DFT results

1. GaAl3O6 (Cm, #8), neutral missing oxygen atom (site 2 of 6), supercell size: 30 atoms: PBEsol average outward displacement of the defect's nearest neighbors -0.132 Å, max. displacement of host atoms 0.173 Å
2. IrMoO4 (P21/c, #14): TPSS DOS within ~0.4 eV of E_F 0.298 states/eV per atom, spin polarisation in the vicinity of the Fermi level 47.42 %, largest local magnetic moment (spin contribution) 1.021 Bohr magnetons
3. Ga4SbAs2P (P-42m, #111): PBEsol (remark: doubtful: the gap is so narrow that the bands may be crossed or inverted) calculated band gap 0.10 eV
4. (110)-oriented cubic indium nitride surface, 3.5 Å thin film: r2SCAN conduction band minimum below the vacuum level 4.20 eV [measured: InN (P63mc): electron affinity 5.8 eV]
5. (100)-oriented rutile tin dioxide surface, 7.2 Å thin film: PBE mean distance to the closest neighbouring atom 2.042 Å, distance between the top and bottom atomic planes of the slab 6.958 Å, closest atom–atom distance 2.021 Å
6. In2GaSbAs2 (P3m1), (11-20) surface, 8.8 Å film: PBE mean distance to the closest neighbouring atom 2.604 Å, distance between the top and bottom atomic planes of the slab 7.200 Å, closest atom–atom distance 2.466 Å
7. Ni (Fm-3m): LDA DOS within ~0.4 eV of E_F 1.593 states/eV per atom, spin polarisation in the vicinity of the Fermi level -60.04 %, largest local magnetic moment (spin contribution) 0.636 Bohr magnetons [measured: ordered moment 0.62 μB (for Ni, neutron scattering)]
8. (010)-oriented AgW3 surface (Cmmm, #65), 4.4 Å thin film: PBEsol DOS within ~0.2 eV of E_F 1.041 states/eV per atom
9. (100)-oriented Zn2CdS3 surface (I-4m2, #119), 7.9 Å thin film: GLLB-SC calculated direct gap E_g,dir 3.540 eV
10. (010)-oriented α′-gallium(III) sulfide surface (Cc, #9), 6.6 Å thin film: PBEsol (remark: doubtful: it includes the strain energy of another functional's geometry) E_surf 0.42 J/m^2
11. WHfO4 (Cmmm, #65), tantalum-on-tungsten substitution, sublattice concentration 1/4: PET-OMAD-S (machine-learned potential) energy of substitution -3.19 eV
12. (001)-oriented zirconium titanate surface (P2/c, #13), 12.7 Å thin film: r2SCAN calculated band gap 2.70 eV [measured: bulk ZrTiO4 (alloy, Pbcn): band gap 3.65 eV (diffuse reflectance at room temperature)]